{"formula": "MgSn3O4", "sg": "I4mm, No. 107", "case": "two-dimensional structure, layer count 2", "xc": "DFT (LDA)", "calculated Eg (direct) [eV]": 1.993}
{"formula": "tetragonal germanium disulfide (110)", "sg": "I-42d, No. 122", "case": "film thickness 5.9 Å", "xc": "HSE06@PBE", "calculated Eg (direct) [eV]": 3.096}
{"formula": "Ba2LaNbO6 (010)", "sg": "C2/m, No. 12", "case": "film thickness 9.2 Å", "xc": "AM05", "calculated Eg (direct) [eV]": 2.349}
{"formula": "Ga3Al2AsSb4 (010)", "sg": "Cm, No. 8", "case": "film thickness 8.6 Å", "xc": "DFT (PBEsol)", "calculated Eg (direct) [eV]": 0.861}
{"formula": "Al2AsP", "sg": "P3m1", "case": "(11-20) surface, 7.9 Å film", "xc": "HSE06@PBE", "calculated Eg (direct) [eV]": 2.522}
{"formula": "CuPt-ordered In2AsSb (11-20)", "case": "film thickness 6.7 Å", "expt.": "InAs0.50Sb0.50 (alloy, zinc blende, F-43m): band gap = 0.11 eV (film, 5 K, magneto-infrared transmission)", "xc": "DFT (PBEsol)", "calculated Eg (direct) [eV]": 0.523}
{"formula": "CdMgCl4", "sg": "C2/m", "case": "sheet, 5 layers", "xc": "PBEsol+D3(BJ)", "calculated Eg (direct) [eV]": 3.995}
{"formula": "zinc-blende HfC", "sg": "F-43m", "case": "(110) surface, 7.1 Å film", "xc": "HSE06@PBE", "calculated Eg (direct) [eV]": 1.052}
{"formula": "Hf3S4Se2", "sg": "C2/m, No. 12", "case": "two-dimensional structure, layer count 2", "xc": "PBE0@PBE", "calculated Eg (direct) [eV]": 2.390}
{"formula": "hexagonal germanium dioxide", "expt.": "band gap = 6.6 eV (hexagonal, quartz type)", "xc": "DFT (PBEsol)", "calculated Eg (direct) [eV]": 3.263}
{"formula": "orthorhombic silver indium sulfide (010)", "case": "film thickness 8.2 Å", "expt.": "bulk AgInS2 (Pna21): band gap = 1.98 eV (300 K, polarized electroreflectance)", "xc": "DFT (PBEsol)", "calculated Eg (direct) [eV]": 1.247}
{"formula": "Ge2SSe", "sg": "Pmc21, No. 26", "case": "two-dimensional structure, layer count 2", "expt.": "bulk Ge2SSe (alloy, Pnma): smallest direct gap = 1.38 eV (polarised absorption and photoreflectance)", "xc": "hybrid DFT (HSE06)", "calculated Eg (direct) [eV]": 1.883}
{"formula": "rhombohedral antimony selenide", "case": "two-dimensional structure, layer count 2", "expt.": "bulk Sb2Se3 (orthorhombic, Pnma): smallest direct gap = 1.17 eV (298 K)", "xc": "HSE06+D3(BJ)", "remark": "doubtful: the step to a band edge, which was taken from another method's bands, may not hold here", "calculated Eg (direct) [eV]": 0.577}
{"formula": "Pb2SeTe (11-20)", "sg": "R-3m, No. 166", "case": "film thickness 9.0 Å", "expt.": "bulk PbSe0.5Te0.5 (alloy, Fm-3m): band gap = 0.3 eV (300 K, optical gap)", "xc": "HSE06@PBE", "calculated Eg (direct) [eV]": 1.506}
{"formula": "SnGe2S3Se3", "sg": "P31m", "case": "sheet, 3 layers", "xc": "DFT (LDA)", "remark": "doubtful: the gap is so narrow that the bands may be crossed or inverted", "calculated Eg (direct) [eV]": 0.387}
{"formula": "SnGeSb2Te5 (010)", "sg": "Cm, No. 8", "case": "film thickness 12.2 Å", "xc": "hybrid DFT (HSE06)", "calculated Eg (direct) [eV]": 0.985}
{"formula": "Sn4Se5S3", "sg": "Cm", "case": "sheet, 1 layer", "xc": "HSE06@PBE", "calculated Eg (direct) [eV]": 1.658}
{"formula": "CdZnTe2 (11-20)", "sg": "P3m1, No. 156", "case": "film thickness 8.8 Å", "xc": "PBE0@PBE", "calculated Eg (direct) [eV]": 3.196}
{"formula": "lithium zinc antimonide (LiZnSb)", "sg": "P63mc, No. 186", "case": "(11-20) surface plane, film thickness 8.7 Å", "xc": "HSE06@PBE", "calculated Eg (direct) [eV]": 1.379}
{"formula": "silica (SiO2)", "case": "(001)-cut slab, thickness ≈ 9 Å, S substituted for the outermost O", "xc": "HSE06@PBE", "calculated Eg (direct) [eV]": 4.260}
{"formula": "2H-molybdenum ditelluride", "sg": "P63/mmc, No. 194", "case": "two-dimensional structure, 1L nanosheet", "expt.": "bulk MoTe2 (P63/mmc): smallest direct gap = 1.06 eV (spectroscopic ellipsometry)", "xc": "rSCAN", "calculated Eg (direct) [eV]": 1.165}
{"formula": "1T-HfS2", "sg": "P-3m1", "case": "sheet, 2 layers", "xc": "DFT (PBEsol)", "calculated Eg (direct) [eV]": 1.921}
{"formula": "Mo3SSe3Te2", "sg": "Cm, No. 8", "case": "two-dimensional structure, layer count 2", "xc": "HSE06@PBE", "calculated Eg (direct) [eV]": 1.790}
{"formula": "Ge2ScSbTe5 (010)", "sg": "Cm, No. 8", "case": "film thickness 11.9 Å", "xc": "DFT (r2SCAN)", "calculated Eg (direct) [eV]": 0.923}